DFT-r2SCAN predicts that a neutral Y monovacancy (3-fold site) in Y8GaTe4S3 [R-3m] (supercell of 32 atoms) has a N(E) within ~0.4 eV of EF of 0.355 states/eV per atom.
r2SCAN+SOC gives Zr2WVC4 [R3m] a N(E) within ~0.2 eV of EF of 0.359 states/eV per atom.
DFT-HSE06 gives the (110) face of CrPt5 [P4/mmm] (thickness t = 7.7 Å) (remark: doubtful: it includes the strain energy of another functional's geometry) a surface energy per unit area of 2.11 J m⁻².
DFT-r2SCAN predicts that the (11-20) surface of HfAuAl [P63/mmc] (6.7 Å film) has a N(E) within ~0.2 eV of EF of 0.763 states/eV per atom.
DFT-PBEsol gives the (11-20) face of TaMo6 [R-3] (thickness t = 5.9 Å) a surface energy per unit area of 3.47 J m⁻².
r2SCAN+D3(BJ) gives a nanosheet of ZrPt2S6 [C2/m] (1-layer slab) a formation enthalpy of -0.84 eV/atom.
r2SCAN+rVV10 gives an Ag atom occupying a Ni lattice site in VNi [P4/nmm] (site fraction 1/16) a N(E) within ~0.4 eV of EF of 0.898 states/eV per atom.
DFT-PBEsol gives the (11-20) face of Cd2HgS3 [P3m1] (thickness t = 6.2 Å) a CBM depth below vacuum of 4.33 eV.
OFR2 gives a neutral Y vacancy (next to 4 Pt and 8 Si) in Y2PtSi3 [Fmmm] (24-atom cell) a N(E) within ~0.4 eV of EF of 0.331 states/eV per atom.
evGW0@r2SCAN predicts that a Co atom occupying a Si lattice site in eulytite (bismuth orthosilicate) (site fraction 1/6) (remark: doubtful) has a theoretical largest energy gap near the Fermi level of 3.630 eV. Measurements on undoped Bi4Si3O12 (I-43d) find an optical gap of 4.35 eV (single crystal, transmission cut-off wavelength).
DFT-r2SCAN predicts that Ba6Zn6Ge3Sn2Si [P-62m] has a formation enthalpy of -0.58 eV/atom.
DFT-PBEsol gives neutral antisite Mo on the Ag sublattice (site 1 of 2) in Mo12PtAg2Al [P2/m] (supercell size: 32 atoms, reference: pure elements) an energy of formation of -1.07 eV.
r2SCAN+rVV10+SOC predicts that Mo4S2Te3Se3 [Pm] has a direction-averaged hole mass mh (harmonic mean) of 1.117 m0 and an excess enthalpy over a mechanical mixture of Pmn21 Mo2STe3 and Pmn21 Mo2SSe3 of 17.82 meV/atom.
HISS predicts that the (11-20) surface of Sr2CN2F2 [P-3m1] (10.0 Å film) has a theoretical bandgap of 4.20 eV.
DFT-PBEsol predicts that a neutral Sr monovacancy in SrI4 [P-1] (Sr-rich environment, 30 atoms per supercell) has an energy of formation of 6.45 eV.
DFT-r2SCAN predicts that the (001) face of scandium(III) selenide [Fddd] (thickness t = 22.8 Å) has a CBM depth below vacuum of 4.32 eV.
r2SCAN+SOC predicts that the (110) face of SnPtS2Te2 [Imm2] (thickness t = 10.8 Å) has a CBM depth below vacuum of 4.93 eV.
rev-vdW-DF2 gives HfPt6Ga [P4/mmm] a N(E) within ~0.4 eV of EF of 0.476 states/eV per atom.
DFT-PBEsol predicts that a neutral Sc monovacancy (next to 4 Au and 4 Pt) in Sc4PtAu3 [Pmmm] (supercell size: 32 atoms, reference: pure elements) has an energy of formation of 1.48 eV.
PET-OMAD-S+D3(BJ) (machine-learned potential) predicts that a neutral N vacancy (site 4 of 6) in Ga2B5N6As [Cm] (42-atom cell, from the pure elements) has an energy of formation of 3.32 eV.
PET-OMAD-S (machine-learned potential) predicts that Nb2Pt2S4Te3Se [P1] (remark: doubtful: it includes the strain energy of another functional's geometry) has a formation enthalpy of -0.58 eV/atom.
rVV10 predicts that a nanosheet of Zr3TaS8 [R-3m] (3 monolayers) has a N(E) within ~0.2 eV of EF of 0.360 states/eV per atom.
HISS+SOC predicts that the (010) face of ZnSnAsSb [Cc] (thickness t = 8.6 Å) has a theoretical lowest direct band-gap energy E_dir of 1.376 eV.
DFT-r2SCAN gives a neutral H interstitial in Pd2InF8 [C2/m] (33-atom cell, from the pure elements) an energy of formation of -0.68 eV.
DFT-PBEsol gives a (001) surface slab of MgV5Ru6 (around 13 Å thick, {110} surface in the parent cubic setting) an E_vac − EF of 4.92 eV.
DFT-PBEsol gives a neutral Ge monovacancy in LaCoGe [P4/nmm] (supercell size: 24 atoms, reference: pure elements) an energy of formation of 3.47 eV.
DFT-PBEsol predicts that La2Ir3NiP4 [P-4m2] has a N(E) within ~0.4 eV of EF of 0.544 states/eV per atom.
vdW-DF-C09 predicts that the (11-20) face of TiCuAl [P-6m2] (thickness t = 10.5 Å) (remark: doubtful: it includes the strain energy of another functional's geometry) has a surface energy per unit area of 2.31 J m⁻².
SevenNet-0 (machine-learned potential) predicts that a neutral Al vacancy (site 7 of 7) in Al7As2Sb5 [Cm] (42-atom cell, from the pure elements) has an energy of formation of 1.18 eV.
DFT-PBEsol gives the (100) face of TiNbGe2Si2 [C2] (thickness t = 4.3 Å) a surface energy per unit area of 1.68 J m⁻².
vdW-DF2 predicts that a neutral Bi interstitial in BaRhBiO6 [P312] (supercell of 27 atoms) has a net spin magnetic moment per cell of 1 μ_B and a maximum local spin moment of 0.212 μ_B.
r2SCAN+D3(BJ) gives a neutral Pt monovacancy (next to 3 Se and 3 Te) in Pt2Se3Te [P1] (supercell of 36 atoms) a N(E) within ~0.4 eV of EF of 0.267 states/eV per atom.